First-principles data

formula  space group  case  theory  result  experiment
ReO3-type WO₃  -  -  DFT-LDA  density 7.221 g/cm^3; mean nearest-neighbor separation 1.882 Å; shortest W–neighbor distance in the first coordination shell 1.882 Å; d_max from W to its first coordination shell 1.882 Å  WO3 (P21/c): density 7.16 g/cm³ (specific gravity)
CoTi₃Si₈  #221  -  DFT (PBEsol)  density 3.671 g/cm^3; mean nearest-neighbor separation 2.320 Å; cell parameter a 5.782 Å; mean distance between the titanium site and the 8 closest atoms 2.610 Å  -
VTaC₂  #156  -  DFT (PBE)  density 8.438 g/cm^3; mean nearest-neighbor separation 2.017 Å; cell parameter a 3.401 Å; c 15.08 Å; mean distance between the vanadium site and the 4 closest atoms 1.988 Å  -
Ti₃NbO₈  #186  -  r2SCAN meta-GGA  density 4.289 g/cm^3; mean nearest-neighbor separation 1.956 Å; cell parameter a 5.934 Å; c 9.257 Å; minimum Nb–neighbor distance d_min 1.956 Å  -
ZrCu  #221  -  DFT (PBEsol)  density 7.650 g/cm^3; mean nearest-neighbor separation 2.794 Å; cell parameter a 3.227 Å; minimum Cu–neighbor distance d_min 2.794 Å  a = 3.262 Å (CsCl type); ZrCu (amorphous, metallic glass): density 7.33 g/cm³
Al₂YLuO₆  #123  -  DFT (PBEsol)  density 6.970 g/cm^3; mean nearest-neighbor separation 1.983 Å; cell parameter a 3.667 Å; c 7.333 Å; mean distance between the lutetium site and the 12 closest atoms 2.588 Å  -
Cu₂BaAs₂  #139  -  DFT (PBE)  density 6.544 g/cm^3; mean nearest-neighbor separation 2.676 Å; cell parameter a 4.271 Å; c 11.52 Å; mean distance between the copper site and the 8 closest atoms 2.756 Å  a = 4.446, c = 10.07 Å
Ga₂CoFe  #123  -  DFT (PBEsol)  density 9.165 g/cm^3; mean nearest-neighbor separation 2.462 Å; cell parameter a 2.845 Å; c 5.689 Å; mean distance between the cobalt site and the 14 closest atoms 2.629 Å  -
PdNiSi₂  #31  -  DFT (PBE)  density 6.701 g/cm^3; mean nearest-neighbor separation 2.358 Å; cell parameter a 3.409 Å; lattice constant b 5.433 Å; c 5.921 Å; mean distance between the nickel site and the 10 closest atoms 2.590 Å  -
Al₂Cu₂Co  #44  -  DFT (PBE)  density 6.269 g/cm^3; mean nearest-neighbor separation 2.478 Å; cell parameter a 2.797 Å; lattice constant b 3.454 Å; c 13.16 Å; mean distance between the copper site and the 12 closest atoms 2.628 Å  -
rock-salt ZrN  Fm-3m  -  DFT (PBEsol)  density 7.449 g/cm^3; cell parameter a 4.544 Å  density 7.32 g/cm³ (cubic, 293 K), a = 4.61 Å (rock salt)
ordered Nb₀.₅Ta₀.₅W  #35  -  DFT (PBEsol)  density 16.11 g/cm^3; mean nearest-neighbor separation 2.732 Å; cell parameter a 3.198 Å; lattice constant b 4.557 Å; c 9.074 Å; mean distance between the niobium site and the 14 closest atoms 2.988 Å  -
CdSiN₂  #187  -  DFT (PBE)  density 5.343 g/cm^3; mean nearest-neighbor separation 2.139 Å; cell parameter a 3.706 Å; c 4.404 Å; mean distance between the cadmium site and the 5 closest atoms 2.165 Å  -
Al₃YN₄  #65  -  DFT (PBE)  density 4.620 g/cm^3; mean nearest-neighbor separation 2.094 Å; cell parameter a 6.143 Å; lattice constant b 8.576 Å; c 3.082 Å; mean distance between the aluminum site and the 6 closest atoms 2.130 Å  -
ordered Cd₀.₅Zn₀.₅O  #156  -  DFT (PBE)  density 5.952 g/cm^3; mean nearest-neighbor separation 2.050 Å; cell parameter a 3.443 Å; c 5.702 Å; minimum Cd–neighbor distance d_min 2.189 Å  -
HfSi₃O₈  #25  -  DFT (PBE)  density 5.822 g/cm^3; mean nearest-neighbor separation 1.817 Å; cell parameter a 6.244 Å; lattice constant b 6.251 Å; c 5.712 Å; mean distance between the hafnium site and the 6 closest atoms 2.023 Å  -
Co₇V₄Ge₆  #229  -  DFT-LDA  density 8.620 g/cm^3; mean nearest-neighbor separation 2.380 Å; cell parameter a 7.401 Å; mean distance between the vanadium site and the 12 closest atoms 2.635 Å  -
BN  P-6m2  -  rev-vdW-DF2  density 3.490 g/cm^3; mean nearest-neighbor separation 1.812 Å; cell parameter a 2.471 Å; c 2.233 Å; minimum B–neighbor distance d_min 1.812 Å  BN (zincblende, F-43m): density 3.45 g/cm³ (298 K)
vacancy-ordered double perovskite HfRb₂I₆  -  -  r2SCAN meta-GGA  density 4.661 g/cm^3; mean nearest-neighbor separation 3.127 Å; cell parameter a 11.65 Å; mean distance between the hafnium site and the 6 closest atoms 2.843 Å  -
wurtzite AlAs  #186  -  DFT (PBEsol)  density 3.692 g/cm^3; mean nearest-neighbor separation 2.458 Å; cell parameter a 4.009 Å; c 6.587 Å; mean distance between the aluminum site and the 4 closest atoms 2.460 Å  AlAs (cubic, F-43m): density 3.76 g/cm³ (300 K)
Pd₂Lu₂Si  #127  -  r2SCAN meta-GGA  density 10.10 g/cm^3; mean nearest-neighbor separation 2.733 Å; cell parameter a 7.235 Å; c 3.713 Å; mean distance between the silicon site and the 14 closest atoms 3.197 Å  -
cubic BaZrO3  Pm-3m  -0.8% uniaxial strain along [110]  DFT (PBEsol)  density 6.264 g/cm^3; mean nearest-neighbor separation 2.261 Å; shortest Zr–neighbor distance in the first coordination shell 2.090 Å; d_max from Zr to its first coordination shell 2.098 Å; average Poisson strain 0.210 %  unstrained BaZrO3 (cubic, Pm-3m): density 6.26 g/cm³ (theoretical (X-ray) density)
Hg₃SbAs  #67  at 1.5 GPa  DFT (PBEsol)  density 10.65 g/cm^3; mean nearest-neighbor separation 2.800 Å; mean distance between the mercury site and the 8 closest atoms 3.132 Å  -
Al₂Sc₂YN₅  #160  -  DFT (PBEsol)  density 4.725 g/cm^3; mean nearest-neighbor separation 2.171 Å; cell parameter a 3.121 Å; c 37.85 Å; mean distance between the aluminum site and the 6 closest atoms 2.122 Å  -
NbSiC₂  #186  -  DFT (PBEsol)  density 4.944 g/cm^3; mean nearest-neighbor separation 1.953 Å; cell parameter a 3.202 Å; c 10.97 Å; mean distance between the niobium site and the 4 closest atoms 2.074 Å  -
ordered VGe₀.₅Sn₀.₅  #160  -  DFT (PBEsol)  density 6.555 g/cm^3; mean nearest-neighbor separation 2.406 Å; cell parameter a 4.482 Å; c 12.81 Å; mean distance between the vanadium site and the 4 closest atoms 2.521 Å  -
MgGeP₂  #33  -  r2SCAN meta-GGA  density 2.979 g/cm^3; mean nearest-neighbor separation 2.372 Å; cell parameter a 6.743 Å; lattice constant b 8.110 Å; c 6.478 Å; mean distance between the phosphorus site and the 4 closest atoms 2.437 Å  MgGeP2 (sphalerite, F-43m): density 2.92 g/cm³ (298 K, X-ray)
GaScYN₃  #156  -  DFT (PBEsol)  density 5.860 g/cm^3; mean nearest-neighbor separation 2.239 Å; cell parameter a 3.233 Å; c 7.690 Å; mean distance between the gallium site and the 6 closest atoms 2.200 Å  -
spinel Co₃S₄  -  +1.6% uniaxial strain along [001]  DFT (PBE)  density 5.029 g/cm^3; mean nearest-neighbor separation 2.168 Å; shortest Co–neighbor distance in the first coordination shell 2.133 Å; d_max from Co to its first coordination shell 2.269 Å; average Poisson strain -0.513 %  unstrained Co3S4 (linnaeite, spinel type, Fd-3m): density 4.8772 g/cm³ (298 K, X-ray diffraction)
WVN2  Imm2  -  DFT (PBEsol)  density 11.80 g/cm^3; mean nearest-neighbor separation 2.108 Å; cell parameter a 2.801 Å; lattice constant b 5.469 Å; c 4.829 Å; mean distance between the tungsten site and the 6 closest atoms 2.115 Å  -
Zn₂AuCo  #123  -  DFT (PBEsol)  density 12.10 g/cm^3; mean nearest-neighbor separation 2.542 Å; cell parameter a 3.044 Å; c 5.728 Å; mean distance between the cobalt site and the 12 closest atoms 2.647 Å  -
Sn₂CdSe₂Te  #44  -  DFT (PBEsol)  density 6.597 g/cm^3; mean nearest-neighbor separation 2.885 Å; cell parameter a 4.223 Å; lattice constant b 6.069 Å; c 12.48 Å; mean distance between the tin site and the 6 closest atoms 3.014 Å  -